Computed values

[r2SCAN] AgAuGa2Se4 in I-4: lattice constant a = 5.961 Å, lattice constant c = 11.12 Å, density = 6.393 g/cm³, mean distance to the nearest neighbour = 2.477 Å, mean distance from Ga to its 4 nearest neighbours = 2.428 Å
[r2SCAN] YScInN3 in P3m1, biaxially strained by -2% in the (0001) plane: lattice constant a = 3.273 Å, lattice constant c = 8.103 Å, density = 6.421 g/cm³, mean distance to the nearest neighbour = 2.299 Å, shortest distance from Sc to its first shell of neighbours = 2.252 Å, longest distance from Sc to its first shell of neighbours = 2.301 Å
[r2SCAN] CdAlSbSe in R3m: lattice constant a = 4.353 Å, lattice constant c = 21.25 Å, density = 4.860 g/cm³, mean distance to the nearest neighbour = 2.555 Å, shortest distance from Se to its first shell of neighbours = 2.426 Å, longest distance from Se to its first shell of neighbours = 2.709 Å
[HSE06] ordered AlAs0.2Sb0.8 in R3m, P = 1.5 GPa: lattice constant a = 4.260 Å, lattice constant c = 52.23 Å, density = 4.229 g/cm³, mean distance to the nearest neighbour = 2.584 Å, shortest distance from As to its first shell of neighbours = 2.454 Å, longest distance from As to its first shell of neighbours = 2.556 Å
[r2SCAN] NaSr2InI2Br4 in P1, at 1 GPa: lattice constant a = 7.584 Å, lattice constant b = 7.970 Å, lattice constant c = 8.148 Å, density = 3.927 g/cm³, mean distance to the nearest neighbour = 3.025 Å, shortest distance from Br to its first shell of neighbours = 2.898 Å
[r²SCAN+rVV10] h-boron nitride in P63/mmc: lattice constant a = 2.501 Å, lattice constant c = 6.525 Å, density = 2.333 g/cm³, mean distance to the nearest neighbour = 1.444 Å, mean distance from N to its 3 nearest neighbours = 1.444 Å [lab value: a = 2.5, c = 6.66 Å (hexagonal (h-BN)), density = 2.25 g/cm³ (graphite-like, crystal specific gravity)]
[r2SCAN] B7N4P3 in I-4m2, P = 4.5 GPa: lattice constant a = 2.835 Å, lattice constant c = 27.90 Å, density = 3.327 g/cm³, mean distance to the nearest neighbour = 1.720 Å, shortest distance from N to its first shell of neighbours = 1.649 Å, longest distance from N to its first shell of neighbours = 1.658 Å
[r2SCAN] Au in Fm-3m, -1.5% biaxial strain in the (111) plane: lattice constant a = 4.116 Å, density = 18.78 g/cm³, mean distance to the nearest neighbour = 2.872 Å, shortest distance from Au to its first shell of neighbours = 2.872 Å, longest distance from Au to its first shell of neighbours = 2.949 Å [lab value: unstrained Au (fcc, Fm-3m): a = 4.079 Å (298 K, X-ray diffraction), density = 19.32 g/cm³ (273 K)]
[r²SCAN+D3(BJ)] AlSeCl7 in P1: lattice constant a = 6.289 Å, lattice constant b = 8.184 Å, lattice constant c = 9.710 Å, density = 2.433 g/cm³, mean distance to the nearest neighbour = 2.147 Å, shortest distance from Se to its first shell of neighbours = 2.152 Å
[r2SCAN] Ta2NbMo3C3 in P3m1: lattice constant a = 3.096 Å, lattice constant c = 14.27 Å, density = 10.92 g/cm³, mean distance to the nearest neighbour = 2.142 Å
[r2SCAN] GeSi2 in Imma, under uniaxial strain of +1% in the [010] direction: lattice constant a = 3.895 Å, lattice constant b = 11.81 Å, lattice constant c = 5.490 Å, density = 3.388 g/cm³, mean distance to the nearest neighbour = 2.379 Å, shortest distance from Ge to its first shell of neighbours = 2.411 Å
[HSE06] ordered Hg0.2Zn0.8Te in I-4m2, P = 8 GPa: lattice constant a = 4.209 Å, lattice constant c = 29.97 Å, density = 6.882 g/cm³, mean distance to the nearest neighbour = 2.568 Å, shortest distance from Hg to its first shell of neighbours = 2.705 Å, longest distance from Hg to its first shell of neighbours = 2.705 Å
[r2SCAN] HfZr2SiC4 in P3m1, biaxially strained by -0.75% in the (11-20) plane: lattice constant a = 3.448 Å, lattice constant c = 11.35 Å, density = 6.165 g/cm³, mean distance to the nearest neighbour = 2.064 Å, shortest distance from Si to its first shell of neighbours = 1.882 Å, longest distance from Si to its first shell of neighbours = 2.085 Å
[r2SCAN] HfZrB4 in Pmmm: lattice constant a = 3.153 Å, lattice constant b = 3.514 Å, lattice constant c = 5.461 Å, density = 8.590 g/cm³, mean distance to the nearest neighbour = 2.051 Å
[HSE06] Sn3SSeTe in I4mm: lattice constant a = 4.306 Å, lattice constant c = 18.54 Å, density = 5.747 g/cm³, mean distance to the nearest neighbour = 2.811 Å, mean distance from Sn to its 6 nearest neighbours = 3.071 Å
[r2SCAN] ordered Sr0.5Ca0.5Ag in Fm-3m: lattice constant a = 7.603 Å, density = 5.191 g/cm³, mean distance to the nearest neighbour = 3.292 Å
[r2SCAN] pyrochlore scandium disilicate in Fd-3m, biaxially strained by -1% in the (111) plane: lattice constant a = 9.249 Å, density = 4.334 g/cm³, mean distance to the nearest neighbour = 1.831 Å, shortest distance from O to its first shell of neighbours = 1.762 Å, longest distance from O to its first shell of neighbours = 2.010 Å, strain normal to the (111) plane = 0.776 % [lab value: unstrained Sc2Si2O7 (Fd-3m): a = 9.287 Å (powder, X-ray diffraction); unstrained Sc2Si2O7 (pyrochlore, Fd-3m): density = 4.28 g/cm³]
[r2SCAN] MgAl4 in I4/m: lattice constant a = 6.493 Å, lattice constant c = 4.045 Å, density = 2.575 g/cm³, mean distance to the nearest neighbour = 2.852 Å
[r2SCAN] Mg5CdPt4Au2 in I4/mmm: lattice constant a = 4.293 Å, lattice constant c = 21.36 Å, density = 11.88 g/cm³, mean distance to the nearest neighbour = 2.749 Å, shortest distance from Pt to its first shell of neighbours = 2.708 Å, longest distance from Pt to its first shell of neighbours = 3.035 Å
[PBEsol] YScAl4 in F-43m: lattice constant a = 7.674 Å, density = 3.553 g/cm³, mean distance to the nearest neighbour = 2.867 Å
[r2SCAN] AlSiCN in P3m1, under uniaxial strain of -2.4% in the [11-20] direction: lattice constant a = 3.084 Å, lattice constant c = 5.035 Å, density = 3.297 g/cm³, mean distance to the nearest neighbour = 1.837 Å, shortest distance from Al to its first shell of neighbours = 1.884 Å, longest distance from Al to its first shell of neighbours = 1.998 Å
[r2SCAN] indium niobate (InNbO4) in Pnc2, biaxially strained by +2.4% in the (001) plane: lattice constant a = 5.325 Å, lattice constant b = 4.947 Å, lattice constant c = 5.669 Å, density = 6.043 g/cm³, mean distance to the nearest neighbour = 1.956 Å, shortest distance from O to its first shell of neighbours = 1.884 Å
[HSE06+D3] oxygen difluoride (OF2) in I41/amd, P = 2 GPa (remark: doubtful: two programs disagree under rVV10): lattice constant a = 6.878 Å, lattice constant c = 7.189 Å, mean distance to the nearest neighbour = 1.390 Å, shortest distance from F to its first shell of neighbours = 1.390 Å, longest distance from F to its first shell of neighbours = 1.390 Å, change in volume = -17.96 %
[r2SCAN] Ti3Ir2NiAl3 in P-62m: lattice constant a = 7.111 Å, lattice constant c = 3.020 Å, density = 8.381 g/cm³, mean distance to the nearest neighbour = 2.547 Å
[r2SCAN] Mg4Cu3Ga in P4/mmm (remark: doubtful: the k-mesh, or the interpolation on it, may be too coarse): lattice constant a = 3.179 Å, lattice constant c = 12.63 Å
[r2SCAN] Rh6Al2B in Fm-3m: lattice constant a = 7.805 Å, density = 9.532 g/cm³, mean distance to the nearest neighbour = 2.180 Å
[r2SCAN] BaSbAsO6 in P312: lattice constant a = 5.119 Å, lattice constant c = 5.829 Å, density = 5.399 g/cm³, mean distance to the nearest neighbour = 1.961 Å
[r2SCAN] PtIn2 in Fm-3m, +2.4% biaxial strain in the (111) plane: lattice constant a = 6.456 Å, density = 10.50 g/cm³, mean distance to the nearest neighbour = 2.754 Å, shortest distance from Pt to its first shell of neighbours = 2.754 Å, longest distance from Pt to its first shell of neighbours = 2.810 Å, strain normal to the (111) plane = -2.557 % [lab value: unstrained PtIn2 (CaF2 type, Fm-3m): a = 6.36 Å; unstrained PtIn2 (damiaoite, Fm-3m): density = 10.94 g/cm³ (given as specific gravity)]
[HSE06] Ag3Tl2BiO6 in C2/m, biaxially strained by -0.8% in the (100) plane: lattice constant a = 6.100 Å, lattice constant b = 10.43 Å, lattice constant c = 6.615 Å, density = 8.535 g/cm³, mean distance to the nearest neighbour = 2.128 Å, shortest distance from Tl to its first shell of neighbours = 2.271 Å
[PBEsol] GaAl2BP4 in P3m1, biaxially strained by +1.5% in the (0001) plane: lattice constant a = 3.735 Å, lattice constant c = 12.27 Å, density = 2.896 g/cm³, mean distance to the nearest neighbour = 2.227 Å, shortest distance from P to its first shell of neighbours = 1.981 Å, longest distance from P to its first shell of neighbours = 2.382 Å
[PBEsol] ordered GaP0.6As0.4 in Cm: lattice constant a = 12.96 Å, lattice constant b = 3.908 Å, lattice constant c = 9.567 Å, density = 4.660 g/cm³, mean distance to the nearest neighbour = 2.372 Å, β of the conventional cell = 119.5 °
[r2SCAN] ordered MnFeHf0.5Zr0.5Si2 in C222: lattice constant a = 5.211 Å, lattice constant b = 10.51 Å, lattice constant c = 5.213 Å, density = 7.019 g/cm³, mean distance to the nearest neighbour = 2.435 Å, shortest distance from Si to its first shell of neighbours = 2.299 Å